DFT results

LDA gives rock salt germanium carbide (Fm$\bar{3}$m) a volume of 10 Å³/atom.

Experimentally, unstrained GeS (orthorhombic, Pnma) has a band gap of 1.65 eV (direct). GW (G0W0 from PBE) predicts that orthorhombic GeS (Pnma) (+2.4% biaxial strain in the (100) plane) has a calculated band gap of 1.8 eV.

LDA gives HfSnSi$_2$O$_8$ (I$\bar{4}$m2) a mean electron mass of 0.43 m_e.

PBE+D3(BJ) gives Zn$_2$NBr (P3m1) (on the lattice of Zn2NI) (remark: without LO-TO splitting) a top optical phonon of 579 cm-1.

PET-OMAD-S+D3(BJ) (machine-learned potential) gives CsKNiF$_6$ (F$\bar{4}$3m) (remark: without LO-TO splitting) a top optical phonon of 624 cm-1.

PET-MAD-S 1.6 (machine-learned potential) predicts that La$_2$F$_3$Br$_3$ (P$\bar{6}$) has a shear modulus (Hill average) of 18.06 GPa, a Young's modulus (Hill average) of 49.05 GPa, an elastic constant C11 of 82.75 GPa, an elastic constant C12 of 39.48 GPa, an elastic constant C13 of 41.96 GPa and an elastic constant C33 of 112.6 GPa.

SevenNet-l3i5 (machine-learned potential) gives PtCo$_2$Si$_6$ (Immm) (remark: without LO-TO splitting) a top optical phonon of 370 cm-1.

Experiment gives SnS (orthorhombic, Pnma) a smallest direct gap of 1.3 eV. vdW-DF2 predicts that rock salt tin monosulfide (Fm$\bar{3}$m) has a calculated smallest direct gap of 0.226 eV.

When unstrained NiO (rocksalt (cubic), antiferromagnetic, Fm-3m) is measured, the ordered moment is 1.77 μB (for Ni). WC predicts that NiO (Fm-3m) (+1.2% biaxial strain in the (001) plane) (remark: not the ground state; doubtful) has a density of states within about 0.2 eV of the Fermi level of 0.627 states/eV per atom, a mean Fermi velocity of 3.179 10⁵ m/s and a largest spin moment on one atom of 1.357 μB.

PBE+D4 gives rock salt rubidium fluoride (-1% biaxial strain in the (110) plane) an energy relative to the unstrained cell of 0.718 meV/atom and a mean in-plane stress, positive in tension of -0.499 GPa.

As measured, WN (phase not stated) has a formation enthalpy of -24 kJ/mol. PBEsol predicts that tungsten mononitride (WN) (P6$_3$/mmc) (remark: doubtful: it includes the strain energy of another functional's geometry) has an energy of formation of -0.4 eV/atom.

PBEsol predicts that GaBP2 (P3m1) (+1.6% biaxial strain in the (0001) plane) has a mean electron mass of 0.33 m_e.

PET-OMat-S (machine-learned potential) predicts that Pt$_2$Ni$_3$Ge$_2$Si$_3$ (P3m1) has a shear modulus (Hill average) of 13.02 GPa, a Young's modulus (Hill average) of 37.60 GPa, an elastic constant C11 of 118.3 GPa, an elastic constant C12 of 107.4 GPa, an elastic constant C13 of 103.0 GPa and an elastic constant C33 of 164.3 GPa.

PBEsol predicts that BeZnS2 (P3m1) (remark: doubtful) has a mean electron mass of 0.24 m_e.

Experimentally, GeSe (Pnma) has a volume of 22.57 Å³/atom (diffraction). PBEsol predicts that rock salt germanium selenide (Fm$\bar{3}$m) has a volume of 21 Å³/atom.

PBE predicts that RuNiAl2 (P4/mmm) (-1.6% biaxial strain in the (001) plane) has a strain normal to the (001) plane of 1.274 %.

PBEsol predicts that HfWN$_2$ (P$\bar{6}$m2) (remark: doubtful: it includes the strain energy of another functional's geometry) has an energy of formation of -1.1 eV/atom.

Measurements on HAlO2 (boehmite, Cmcm) find a formation enthalpy of -985.3 kJ/mol (298 K). revPBE predicts that HAlO2 (Pmn21) (remark: doubtful: it includes the strain energy of another functional's geometry) has an energy of formation of -2.1 eV/atom.

PBE predicts that Fe$_2$WMoO$_8$ (P2) has a net moment of 0.7 μB/atom.

MACE-MPA-0+D3(BJ) (machine-learned potential) predicts that CdZnSc$_4$O$_8$ (F$\bar{4}$3m) has a shear modulus (Hill average) of 59.04 GPa, a Young's modulus (Hill average) of 157.3 GPa, an elastic constant C11 of 206.9 GPa, an elastic constant C12 of 130.7 GPa, an elastic constant C44 of 79.21 GPa and a Poisson's ratio (Hill average) of 0.332.

PBEsol predicts that GaAl$_4$Sb$_5$ (R3m) has a bulk modulus of 53 GPa.

PBEsol gives calcite-type cadmium carbonate (+0.75% biaxial strain in the (10-10) plane) a mean electron mass of 0.58 m_e.

PBEsol predicts that Mg$_3$Cu$_2$O$_4$Cl$_2$ (I4/mmm) (remark: doubtful: it relaxed to a cell whose proportions differ from the given one's by over 8%) has a volume of 12 Å³/atom.

LDA predicts that SnAs$_2$O$_7$ (P2$_1$/c) has a volume of 13 Å³/atom.